First-principles data

| crystal | symmetry | experiment | functional | result |
|---|---|---|---|---|
| PF₅ | I4/m, #87 | - | r2SCAN+rVV10 | rate of change of the band gap with pressure 39.7 meV/GPa; calculated band gap volume deformation potential -0.65 eV; calculated volume deformation potential of the minimum direct band gap -1.13 eV; bulk modulus 16.5 GPa |
| Ag2CdSiS4 | Pmn21 | - | r2SCAN | rate of change of the band gap with pressure 40.0 meV/GPa; calculated band gap volume deformation potential -2.41 eV; calculated volume deformation potential of the minimum direct band gap -2.41 eV; bulk modulus 60.3 GPa |
| KInF₄ | Pnma, #62 | - | r2SCAN | rate of change of the band gap with pressure 28.6 meV/GPa; calculated band gap volume deformation potential -0.87 eV; calculated volume deformation potential of the minimum direct band gap -1.07 eV; bulk modulus 30.5 GPa |
| K₃Al₂(PO₄)₃ | Pna2₁, #33 | - | r2SCAN | rate of change of the band gap with pressure 113 meV/GPa; calculated band gap volume deformation potential -3.75 eV; calculated volume deformation potential of the minimum direct band gap -3.75 eV; bulk modulus 33.1 GPa |
| orthorhombic YP₅O₁₄ | - | - | r2SCAN | rate of change of the band gap with pressure 54.3 meV/GPa; calculated band gap volume deformation potential -3.73 eV; calculated volume deformation potential of the minimum direct band gap -3.73 eV; bulk modulus 68.8 GPa |
| Mo₂NCl₈ | P2/c, #13 | - | r2SCAN+U+rVV10 | rate of change of the band gap with pressure -75.4 meV/GPa; calculated band gap volume deformation potential 0.86 eV; calculated volume deformation potential of the minimum direct band gap 0.86 eV; fractional change in magnetic moment per fractional change in volume -0.10; bulk modulus 11.4 GPa |
| Ca₂TiSiO₆ | Fm3̄m, #225 | bulk modulus = 188 GPa (ultrasonic interferometry) | r2SCAN | rate of change of the band gap with pressure 14.2 meV/GPa; calculated band gap volume deformation potential -3.08 eV; calculated volume deformation potential of the minimum direct band gap -3.08 eV; bulk modulus 218 GPa |
| La₂N₂S | C2/c, #15 | - | r2SCAN | rate of change of the band gap with pressure -4.8 meV/GPa; calculated band gap volume deformation potential 0.43 eV; calculated volume deformation potential of the minimum direct band gap -0.29 eV; bulk modulus 90.3 GPa |